Simulation summary

Within r2SCAN, the (100) surface of InGaAlAs3 (Imm2) (8.2 Å film) is found to have an IP of 5.2 eV.
Within PBE+D3(BJ), a sheet of InTe (P63/mmc) (3 layers) is found to have an IP of 4.9 eV.
A (110)-oriented surface of beta-yttrium disilicate (C2/m) (d_slab = 16.3 Å) was studied in PBEsol, where its IP equals 6.3 eV.
Within PBE+D3(BJ), a (110)-oriented surface of ordered Ga0.5Al0.5N (P4/mmm) (d_slab = 4.1 Å) is found to have an IP of 4.4 eV.
Within LDA, a (110)-oriented surface of BeZnO2 (I-42d) (d_slab = 6.0 Å) is found to have an IP of 6.7 eV.
A sheet of LaYGeI2 (R3m) (2 layers) was studied in PBE+D3(BJ) (remark: doubtful), where its IP equals 4.4 eV.
A 2D sheet of titanium trichloride (TiCl3) was studied in SCAN, where its IP equals 5.8 eV.
Within HSE06, the (11-20) surface of GaAlNP (P3m1) (3.5 Å film) is found to have an IP of 6.2 eV.
Within rSCAN, a (010)-oriented surface of Ga4PAsSb2 (Cm) (d_slab = 4.1 Å) is found to have an IP of 5.3 eV.
A (100)-oriented surface of silver thiophosphate (Ag3PS4) (Pmn21) (d_slab = 3.8 Å) was studied in PBE0@PBE, where its IP equals 6.4 eV.
In the lab, SnS2 (2H polytype, hexagonal layered, P-3m1) shows an ionisation energy of 6.44 eV (single crystal, (001) face, 300 K, XPS valence band and secondary electron cut-off). A (001)-oriented surface of tin disulfide (SnS2) (Fd-3m) (d_slab = 7.9 Å) was studied in PBE, where its IP equals 6.0 eV.
Within HSE06@PBE, a (010)-oriented surface of Si2GeN4 (P21/m) (d_slab = 4.4 Å) is found to have an IP of 6.8 eV.
A (111)-oriented surface of silicon-I (H-capped slab of thickness 15.8 Å) was studied in HSE06, where its IP equals 5.1 eV.
A (100)-oriented surface of Sr2HfTiO6 (I4/m) (d_slab = 5.5 Å) was studied in LDA, where its IP equals 5.7 eV.
Within HSE06, a (11-20)-oriented surface of lanthanum yttrium oxide (LaYO3) (P-3m1) (d_slab = 7.5 Å) is found to have an IP of 4.9 eV.
Within PBEsol, the (11-20) surface of Sn2GeSi (R3m) (8.6 Å film, hydrogen-capped) is found to have an IP of 4.5 eV.
A (10-10)-oriented surface of InGaS3 (R32) (d_slab = 5.6 Å) was studied in PBE, where its IP equals 6.4 eV.
The (001) surface of KVSe2 (C2/c) (7.8 Å film) was studied in PBEsol, where its IP equals 4.1 eV.
Within r2SCAN, a (11-20)-oriented surface of ordered Mg0.5Zn0.5Te (P3m1) (d_slab = 6.6 Å) is found to have an IP of 5.8 eV.
Within PBE, a (0001)-oriented surface of beta-germanium nitride (d_slab = 7.7 Å) is found to have an IP of 5.9 eV.
A (110)-oriented surface of tetragonal silver gallium sulfide (d_slab = 4.1 Å) was studied in vdW-DF, where its IP equals 6.3 eV.
A (0001)-oriented surface of beta-silicon nitride (d_slab = 5.8 Å) was studied in PBEsol+D3(BJ), where its IP equals 6.1 eV.
A (11-20)-oriented surface of ordered Mg0.5Zn0.5O (P3m1) (d_slab = 9.8 Å) was studied in PBE, where its IP equals 5.5 eV.
A 2D sheet of boron nitride (BN) (P-6m2) (1-layer) was studied in PBE0@PBE, where its IP equals 7.0 eV.